Computed values

| Compound | Space group | Case | Method | Remark | V/N [Å³/atom] | measured |
|---|---|---|---|---|---|---|
| Y2GaInN4 | P-42m | -0.75% isotropic strain within the (100) plane | SevenNet-0+D3(BJ) (machine-learned potential) | - | 15.8 | - |
| perovskite-type YRh3B | Pm-3m | - | SevenNet-l3i5 (machine-learned potential) | - | 15.0 | volume = 14.44 Å³/atom (diffraction) |
| HfZrCN | Cm | - | DFT-r2SCAN | - | 12.3 | - |
| SnTiSr2O6 | C2/m | - | DFT-PBEsol | - | 12.7 | - |
| AuNa2P | Cmcm | [001] axis strained uniaxially by +1% | DFT-PBE | - | 22.3 | - |
| GeS2O6 | P21/c | - | DFT-PBE | - | 13.7 | - |
| InS (indium(II) sulfide) | C2/m | - | PET-MAD-S 1.6+D3(BJ) (machine-learned potential) | - | 22.9 | InS (Pnnm): volume = 23.29 Å³/atom (diffraction) |
| AlGaInN3 | P3m1 | - | rSCAN | - | 12.4 | - |
| SnMo3S8 | Imm2 | - | GFN1-xTB (tight binding) | doubtful: it relaxed to a cell whose proportions differ from the given one's by over 8% | 18.1 | - |
| Zn5SSe4 | I-4m2 | - | DFT-PBEsol | - | 21.7 | - |
| CsRbGe2Cl6 | P4/mmm | - | MACE-MPA-0 (machine-learned potential) | - | 30.3 | - |
| GaSc2N3 | P-3m1 | at 3 GPa | DFT-PBE | - | 10.8 | - |
| NiPtFeMn | Pmm2 | -1.5% isotropic strain within the (001) plane | DFT-r2SCAN | - | 13.0 | - |
| Cd2SSe | P4/mmm | - | PET-OMAD-S (machine-learned potential) | - | 21.1 | - |
| TaSbO5 | P1 | P1 ordered phase, 33% dissimilar pairs | DFT-r2SCAN | - | 13.7 | - |
| fct PtCo | - | - | DFT-PBE | - | 13.5 | volume = 13.34 Å³/atom (diffraction) |
| defect chalcopyrite zinc gallium sulfide | I-4 | - | PBE+D4 | - | 20.4 | - |
| Ta3Hf2C5 | C2/m | - | DFT-PBE | - | 11.7 | - |
| In3GaZn2O8 | R-3m | +2.4% isotropic strain within the (0001) plane | AM05 | - | 12.6 | - |
| Rh3La | R-3m | - | DFT-PBEsol | - | 17.6 | volume = 18.06 Å³/atom (diffraction) |
| NiMgKO6I | P312 | +2.4% isotropic strain within the (0001) plane | DFT-r2SCAN | - | 15.7 | - |
| Sn3S5Se | P3m1 | -0.75% isotropic strain within the (0001) plane | DFT (LDA) | - | 21.8 | - |
| Bi2SnTe4 | I-4m2 | [001] axis strained uniaxially by +0.5% | MACE-MPA-0 (machine-learned potential) | - | 35.9 | - |
| Ga2AgHf | P4/mmm | +1.5% isotropic strain within the (001) plane | DFT-r2SCAN | - | 17.4 | - |
| Sn4SiGe3 | P3m1 | - | PET-OMat-S (machine-learned potential) | - | 29.4 | - |
| SnNiZr10As4 | I422 | - | DFT-PBE | - | 19.7 | - |
| AlCoLa2O6 | P4/mmm | at 4 GPa | PET-OMat-S (machine-learned potential) | - | 10.8 | - |
| Co3NiSi8 | R-3m | -1% uniaxial strain along [1-100] | DFT (LDA) | - | 12.2 | - |
| Cd3SeTe2 | P-3m1 | - | DFT-PBEsol | - | 25.5 | - |
| InTi2C MAX phase | - | [11-20] axis strained uniaxially by +1.5% | DFT-PBE | - | 15.4 | - |
| CsB3C5 | Amm2 | - | SevenNet-l3i5 (machine-learned potential) | - | 15.5 | - |
| CuAg2Co3 | P3m1 | +1.6% isotropic strain within the (0001) plane | EAM (force field) | - | 13.7 | - |